Calculated properties

formula, symmetry, system, observed, theory, remark, result
MoCoAl5, P4/mmm, -, -, r²SCAN, -, mean atomic volume 15 Å^3/atom
Cd2O7Sb2, "C2/m, No. 12", -, -, HSE06, -, mean atomic volume 16 Å^3/atom
BaCd3Te4, "Cmmm, No. 65", -, -, PBEsol, -, N(E) within ~0.2 eV of E_F 0.532 states/eV per atom
PbSiSn3, "R3m, No. 160", at the lattice parameters of Sn3GeSi, -, r²SCAN, -, lowest zone-center optical phonon frequency (negative if imaginary) 11.85 1/cm
Ag2BaCl8, "I422, No. 97", -, -, MS0, -, electron effective mass m* 1.01 m_e
C2Ge3Mo4SiSr2, "I4mm, No. 107", -, -, PBEsol, -, heat of formation -0.3 eV/atom
rutile IrO2, -, shear strain of +2.25% between the [100] and [001] directions, "unstrained IrO2 (rutile, P42/mnm): highest zone-centre phonon = 752 cm⁻¹ (Raman scattering)", MACE-MPA-0 (machine-learned potential), without LO-TO splitting, highest Γ-point phonon frequency 661 1/cm
Ba3Y, "P4/mmm, No. 123", -, -, TPSS, -, computed band gap 0.0 eV
Pb2CdSnTe4, P4mm, -1.6% biaxial strain in the (110) plane, -, r²SCAN, without LO-TO splitting, highest Γ-point phonon frequency 127 1/cm
Ta3W2Zr, "P4/mmm, No. 123", +2% uniaxial deformation along [001], -, r²SCAN, without LO-TO splitting, highest Γ-point phonon frequency 186 1/cm
Ti2ZrRh, P4/mmm, -, -, PET-OMat-S (machine-learned potential), -, bulk modulus B 122 GPa
Al2In3P2Sb3, "R3m, No. 160", -, -, optB88-vdW, -, mean atomic volume 30 Å^3/atom
rock-salt InP, Fm-3m, -0.75% uniaxial strain along [111], -, r²SCAN, -, lowest zone-center optical phonon frequency (negative if imaginary) 159.4 1/cm
LaLiOSe, P4/nmm, -, -, SevenNet-l3i5 (machine-learned potential), -, Voigt–Reuss–Hill shear modulus 29.56 GPa; isotropic Young's modulus in the Voigt–Reuss–Hill (VRH) scheme 75.37 GPa; C11 122.3 GPa; C12 39.58 GPa; C13 33.32 GPa; C33 67.64 GPa
GeSeSnTe, "P2_1/m, No. 11", -, -, LDA, without LO-TO splitting, highest Γ-point phonon frequency 202 1/cm
Ag2SiSeTe2, Cmc21, -, -, PET-MAD-S 1.6 (machine-learned potential), -, bulk modulus B 39 GPa
LaO4Sr, "Cm, No. 8", "under biaxial strain of +2.25% in the (100) plane, other dimensions fixed", -, r²SCAN, -, lowest zone-center optical phonon frequency (negative if imaginary) 97.90 1/cm
As3B2Ga4Sb3, "P3m1, No. 156", -, -, PBEsol, -, bulk modulus B 66 GPa
Na2NiO2, "P-3m1, No. 164", -, Na2NiO2 (Cmc21): volume = 11.84 Å³/atom (diffraction), r²SCAN, -, mean atomic volume 14 Å^3/atom
CsI2, "C2/m, No. 12", shear strain of +2.25% between the [010] and [100] directions, -, PBEsol, -, static dielectric constant ε_0 11
As2CuIn3S2, "P-4m2, No. 115", -, -, r²SCAN, without LO-TO splitting, highest Γ-point phonon frequency 296 1/cm
Ag2GeMgSeTe3, "Cm, No. 8", -, -, HSE06, -, computed band gap 0.8 eV
CdCs2F6Zn, "Fm-3m, No. 225", -, -, PET-MAD-S 1.6 (machine-learned potential), -, Voigt–Reuss–Hill shear modulus 30.75 GPa; isotropic Young's modulus in the Voigt–Reuss–Hill (VRH) scheme 80.33 GPa; C11 105.9 GPa; C12 50.57 GPa; C44 33.00 GPa; ω_max(Γ) of the simulation cell 454.6 1/cm
ordered Hf0.5Ti0.5Sn, "P4/mmm, No. 123", -, -, HSE06, -, computed band gap 0.0 eV